Calculated properties

[PBE+D3(BJ)] SnNCl (space group P3m1, No. 156), under uniaxial strain of -3% in the [11̄00] direction, other dimensions fixed: theoretical smallest direct gap = 1.103 eV
[HSE06@PBE] MgZn₄CdO₆ (space group P3m1, No. 156): theoretical smallest direct gap = 1.883 eV
[DFT (LDA)] sinoite (disilicon dinitride oxide), (001) biaxial strain, ε∥ = -3%, ε⊥ = 0: theoretical smallest direct gap = 5.596 eV
[DFT (r2SCAN)] hafnium germanate (HfGeO₄) (space group Cmmm, No. 65), sheared by +3.6% between the [001] and [100] axes: theoretical smallest direct gap = 2.249 eV
[GW (G₀W₀@PBE)] MgZnO2 (space group P-4m2), +2.4% biaxial strain in the (001) plane: theoretical smallest direct gap = 3.513 eV [expt.: MgZnO2 (alloy, P63mc): band gap 4.5 eV (film)]
[HSE06@PBE] SnHf₂SiO₈ (space group P2, No. 3): theoretical smallest direct gap = 5.491 eV
[HSE06@PBE] Cs₄MgAs₂Cl₁₂ (space group R3̄m, No. 166), +1% isotropic strain within the (101̄0) plane: theoretical smallest direct gap = 4.175 eV
[HSE06@PBE] GeSb₂Se₂Te₂, free-standing 2D crystal: theoretical smallest direct gap = 1.031 eV
[DFT (r2SCAN)] Rb₃TaNb₂O₉ (space group Cm, No. 8): theoretical smallest direct gap = 2.976 eV
[r²SCAN+D3(BJ)] B2SbAs (space group Pm): theoretical smallest direct gap = 0.944 eV
[DFT (LDA)] zinc gallium oxide spinel, +1.2% [111] uniaxial strain: theoretical smallest direct gap = 2.718 eV
[mBJ] Ag₂BiO₃ (space group Pc, No. 7), sheared by +1.12% between the [100] and [010] axes: theoretical smallest direct gap = 1.230 eV [expt.: Ag2BiO3 (Pnn2): optical gap 1.25 eV (roughly, at an unstated temperature, by spectroscopic ellipsometry, on a polycrystal)]
[HSE06@PBE] GaAl₂PAs₂ (space group P3m1, No. 156), +1.5% [0001] uniaxial strain: theoretical smallest direct gap = 1.952 eV
[HSE06@PBE] Al₄MgZnO₈ (space group F4̄3m, No. 216), -2% isotropic strain within the (111) plane: theoretical smallest direct gap = 6.309 eV
[PBEsol+D3] Al₄Te₂SeS (space group P3m1, No. 156), lattice parameters set to Ga₄Te₂SeS values: theoretical smallest direct gap = 0.839 eV
[hybrid DFT (HSE06)] Y2O3 (space group P-3m1), on the lattice of La2O3: theoretical smallest direct gap = 4.742 eV [expt.: unstrained Y2O3 (cubic, Ia-3): band gap 5.6 eV]
[SCAN] SrBaTi2O6 (space group Pmm2): theoretical smallest direct gap = 2.590 eV [expt.: SrBaTi2O6 (alloy, Pm-3m): smallest direct gap 3.96 eV (film, optical transmittance)]
[DFT (LDA)] Pb2ZrTiO6 (space group P4/mmm): theoretical smallest direct gap = 1.622 eV
[GLLB-SC] InAlO3 (space group Imma), +1% biaxial strain in the (010) plane: theoretical smallest direct gap = 3.605 eV
[PBE+D4] NaMgSb (space group P4/nmm, No. 129), -2.4% isotropic strain within the (001) plane: theoretical smallest direct gap = 1.115 eV
[rSCAN] SnGeO4, sheet, +1.6% uniaxial strain along a shortest lattice vector: theoretical smallest direct gap = 3.633 eV
[AM05] KBiO₂ (space group R3̄m, No. 166): theoretical smallest direct gap = 1.670 eV
[GW (G₀W₀@PBE)] MoWO₆ (space group P4mm, No. 99), -2.4% [110] uniaxial strain (remark: doubtful: the cells may differ in a second way, such as a distortion that only some of them made, so their differences needn't come from the stated change): theoretical smallest direct gap = 1.103 eV
[PBE0@PBE] PtPdSe₂S₂ (space group P1̄, No. 2): theoretical smallest direct gap = 2.260 eV